Task: estimate the PBE result for MoSTe (F-43m).
Answer: volume 22.9 Å³ per atom

Task: estimate the PBE result for Zn2SSe (P3m1) (-0.75% uniaxial strain along [0001]).
Answer: volume 21.7 Å³ per atom

Q: What does PET-MAD-S 1.6 (machine-learned potential) give for TaSiCSn (Pmm2) (-0.5% uniaxial strain along [001])?
A: The volume is 16.8 Å³ per atom.

Q: What does PET-OMAD-S (machine-learned potential) give for IrPd2Ni5Si8 (Pm)?
A: The volume is 12.9 Å³ per atom.

Q: What does PBE give for open-framework Si (Si24) (-2.25% biaxial strain in the (001) plane)?
A: The volume is 21.4 Å³ per atom.
As measured, unstrained Si (Fd-3m) has a volume of 20.02 Å³/atom (298 K, diffraction).

Task: estimate the rigid-ion Morse (force field) result for Ba3ZrTi2O9 (Pmm2) (at 4 GPa) (remark: doubtful).
Answer: volume 13.2 Å³ per atom

Q: What does PBE+D3(BJ) give for SbTaAs2Cl2 (P3m1) (at 4 GPa)?
A: The volume is 20.7 Å³ per atom.

Task: estimate the PBEsol result for Fe2Y (P6_3/mmc, no. 194) (spins ferromagnetic).
Answer: volume 15.2 Å³ per atom

Task: estimate the PW91 result for Zn3As2 (Pn-3m, no. 224).
Answer: volume 21.2 Å³ per atom
When it is measured, the volume is 19.61 Å³/atom (diffraction).

Q: What does CHGNet 0.3.0 (machine-learned potential) give for GeSiO4 (P-421m) (-1% biaxial strain in the (001) plane)?
A: The volume is 8.7 Å³ per atom.

Q: What does PBEsol give for Cd2Zn2SeSTe2 (P3m1)?
A: The volume is 27.2 Å³ per atom.

Q: What does MACE-MPA-0 (machine-learned potential) give for P2-type CoNaO2?
A: The volume is 10.1 Å³ per atom.

Task: estimate the LDA result for ZrTi3Si2Ge2 (Pmm2) (at 12 GPa).
Answer: volume 14.1 Å³ per atom

Q: What does SevenNet-l3i5 (machine-learned potential) give for Fe2BaP2O8 (P-1, no. 2) (+2.4% uniaxial strain along [010])?
A: The volume is 13.1 Å³ per atom.

Task: estimate the SevenNet-0+D3(BJ) (machine-learned potential) result for Cu2InAlO4 (P-3m1) (-1.6% biaxial strain in the (0001) plane).
Answer: volume 11.5 Å³ per atom

Task: estimate the SevenNet-0 (machine-learned potential) result for PbSnBa2O6 (P4/mmm, no. 123) (at 8 GPa).
Answer: volume 14.7 Å³ per atom

Task: estimate the SevenNet-0 (machine-learned potential) result for Cu4ScY3 (Im-3m, no. 229) (+1% biaxial strain in the (111) plane).
Answer: volume 20.3 Å³ per atom

Q: What does PBEsol give for LaCN2Cl (P2_1/m, no. 11)?
A: The volume is 15.5 Å³ per atom.
In experiments on it, the volume is 15.92 Å³/atom (diffraction).

Task: estimate the PBE result for SnZn5 (R32, no. 155).
Answer: volume 18.7 Å³ per atom

Task: estimate the r2SCAN+D3(BJ) result for SnSSe (C2/m, no. 12).
Answer: volume 24.8 Å³ per atom

Q: What does SevenNet-l3i5 (machine-learned potential) give for KNaBi2Hf4O12 (Pmm2) (-1% biaxial strain in the (100) plane)?
A: The volume is 14.1 Å³ per atom.

Task: estimate the MACE-MPA-0 (machine-learned potential) result for InGa2AlO6 (R3) (-1% uniaxial strain along [0001]).
Answer: volume 10.3 Å³ per atom

Task: estimate the PBE result for marcasite FeTe2 (Pnnm, no. 58) (+2% uniaxial strain along [010]).
Answer: volume 21.7 Å³ per atom
Experimentally, unstrained FeTe2 (Pnnm) has a volume of 21.44 Å³/atom (diffraction).

Task: estimate the PBE result for MnCoFe2 (R3m, no. 160) (-1% biaxial strain in the (0001) plane) (remark: doubtful).
Answer: volume 10.7 Å³ per atom

Task: estimate the PBEsol result for TiO2 (Pnma).
Answer: volume 16.5 Å³ per atom
In the lab, TiO2 (P42/mnm) shows a volume of 10.39 Å³/atom (300 K, diffraction).

Q: What does PBEsol give for Pb5As (R32, no. 155)?
A: The volume is 27.8 Å³ per atom.

Q: What does PET-MAD-S 1.6 (machine-learned potential) give for SiC (Pm, no. 6)?
A: The volume is 10.5 Å³ per atom.
In experiments on SiC (R3m), the volume is 10.36 Å³/atom (diffraction).

Q: What does PBE give for skutterudite NiSb3 (-1.5% biaxial strain in the (110) plane)?
A: The volume is 24.4 Å³ per atom.

Q: What does WC give for Sn4PbS5 (I4/mmm, no. 139)?
A: The volume is 24.6 Å³ per atom.

Q: What does PET-OMat-S (machine-learned potential) give for Si2GeSn (P3m1)?
A: The volume is 24.7 Å³ per atom.

Task: estimate the rev-vdW-DF2 result for ordered WTiS0.5Te3.5 (Cm, no. 8).
Answer: volume 25.3 Å³ per atom

Task: estimate the EAM (force field) result for Co6PtNi (P-6m2).
Answer: volume 11.4 Å³ per atom